First-principles data

## Pt4Al3In3 (Cm)
DFT (r2SCAN) results
mean atomic volume: 17.9 Å^3/atom

## BaLaO2I (I4mm)
MACE-MPA-0 (machine-learned potential) results
mean atomic volume: 26.6 Å^3/atom

## CrMo3C2 (Fmm2)
SevenNet-l3i5 (machine-learned potential) results
mean atomic volume: 11.2 Å^3/atom

## Cs2LiSb (Cmcm)
PET-OMat-S (machine-learned potential) results
mean atomic volume: 44.8 Å^3/atom

## In3AlGa2As3Sb3 (P31m)
SevenNet-l3i5 (machine-learned potential) results
mean atomic volume: 29.7 Å^3/atom

## Zr2TaGe2 (P4/mbm)
hybrid DFT (HSE06) results
mean atomic volume: 18.2 Å^3/atom

## Mn3FeAu8Zn4 (Pm-3m)
DFT-PBEsol results
mean atomic volume: 15.3 Å^3/atom

## Pb4Ge2TeSe5 (C2/m)
PET-OMAD-S (machine-learned potential) results
mean atomic volume: 26.8 Å^3/atom

## PtNb2Te6 (C2/m)
rVV10 results
mean atomic volume: 28.3 Å^3/atom

## CsRbAg6Te4 (C2/m)
DFT-PBEsol results
mean atomic volume: 35.6 Å^3/atom

## Y4RuIr2 (R-3m)
PET-OMAD-S (machine-learned potential) results
mean atomic volume: 21.7 Å^3/atom

## Cd3HgS4 (Amm2)
DFT (r2SCAN) results
mean atomic volume: 25.6 Å^3/atom

## LaGa2Ge2 (P-3m1)
DFT-PBEsol results
mean atomic volume: 22.2 Å^3/atom

## Mg6Se2STe3 (P31m)
DFT-PBEsol results
mean atomic volume: 28.9 Å^3/atom

## PbCl2F (I4/mmm)
hybrid DFT (HSE06) results
mean atomic volume: 32.6 Å^3/atom

## VO2 (I4/m)
DFT (r2SCAN) results
mean atomic volume: 11.9 Å^3/atom
measured: VO2 (P21/c): volume 9.84 Å³/atom (diffraction)

## Pt4Ag (C2/m)
DFT (LDA) results
mean atomic volume: 14.9 Å^3/atom

## Ga4SiGeSe2 (I-4)
hybrid DFT (HSE06) results
mean atomic volume: 23.7 Å^3/atom

## Pb3Nb2O8 (R-3m)
DFT (r2SCAN) results
mean atomic volume: 16.2 Å^3/atom

## CdAtCl (C2)
PET-MAD-S 1.6 (machine-learned potential) results
mean atomic volume: 39.2 Å^3/atom

## BaSr2Zr2PbO9 (P3m1)
DFT (r2SCAN) results
mean atomic volume: 14.8 Å^3/atom

## Fr3KBrCl3 (Amm2)
DFT (r2SCAN) results
mean atomic volume: 43.4 Å^3/atom

## Rb2Na2Cd2TeSe3 (Pm)
vdW-DF-cx results
mean atomic volume: 31.5 Å^3/atom

## Cd2Zn3SeSTe3 (Cm)
Stillinger-Weber (force field) results
mean atomic volume: 27.4 Å^3/atom

## Al3GaPSb3 (Pm)
DFT-PBEsol results
mean atomic volume: 26.9 Å^3/atom

## Ba3Au3Ag2 (Cmcm)
r2SCAN+D3(BJ)-ATM results
mean atomic volume: 28.9 Å^3/atom

## Pt2Au2Mg3Ag (R-3m)
DFT (r2SCAN) results
mean atomic volume: 16.8 Å^3/atom

## TiBi (P213)
PET-MAD-S 1.6 (machine-learned potential) results
mean atomic volume: 21.7 Å^3/atom

## TiVRh2 (P4/mmm)
DFT (r2SCAN) results
mean atomic volume: 14.1 Å^3/atom

## PtSi2 (Pnnm)
HISS results
mean atomic volume: 15.6 Å^3/atom

## MgCdB4 (Pmmm)
DFT (r2SCAN) results
mean atomic volume: 10.3 Å^3/atom

## HgZnSe2 (Cm)
DFT-PBEsol results
mean atomic volume: 25.4 Å^3/atom